Benchmark for YbNiO3 perovskite (P21/c)

Volume. Measurements give 10.35 Å³/atom (diffraction). Calculations give 10.36 Å³/atom with r2SCAN+U.